Simulation summary

According to r2SCAN+rVV10, TiMoBi (Cmcm, no. 63) has a volume per atom of 21.1 Å³/atom.

According to r2SCAN+rVV10, Fr2PdTe2 (Immm, no. 71) has a volume per atom of 39.2 Å³/atom.

At the r2SCAN+rVV10 level, C6H8N4O6S2 (C2/c) shows a volume per atom of 9.7 Å³/atom. Measurements on it find a volume of 10.16 Å³/atom (293 K, diffraction).

According to r2SCAN+U, Fr4NpO5 (I4, no. 79) has a volume per atom of 25.7 Å³/atom.

At the r2SCAN level, BaCaSn3 (Cmce, no. 64) shows a volume per atom of 33.2 Å³/atom. In the lab, it shows a volume of 32.46 Å³/atom (293 K, diffraction).

According to r2SCAN, HfZrB4 (Immm) has a volume per atom of 10.1 Å³/atom.

At the r2SCAN level, Y3AsSe2 (P-3m1, no. 164) shows a volume per atom of 24.2 Å³/atom.

At the r2SCAN level, Cs2Pu3O6 (C2/m, no. 12) shows a volume per atom of 21.1 Å³/atom.

At the r2SCAN level, In2SiClF5 (I4mm) shows a volume per atom of 18.5 Å³/atom.

At the r2SCAN+rVV10 level, C13H9BrF3N (P21/m) shows a volume per atom of 10.0 Å³/atom.

At the r2SCAN level, Mg2Rh2Ge (Immm, no. 71) shows a volume per atom of 16.8 Å³/atom.

At the r2SCAN+rVV10 level, CsI7Br12 (P-1) shows a volume per atom of 41.6 Å³/atom.

At the r2SCAN level, Sr3ScHf2O9 (P-3m1) shows a volume per atom of 13.9 Å³/atom.

At the r2SCAN+U level, Rb3PbNi2F9 (P-3m1, no. 164) shows a volume per atom of 15.9 Å³/atom.

At the r2SCAN level, Y2Sc6Zr (P6/mmm) shows a volume per atom of 26.1 Å³/atom.

According to r2SCAN, LiZn13 (Fm-3c) has a volume per atom of 15.5 Å³/atom.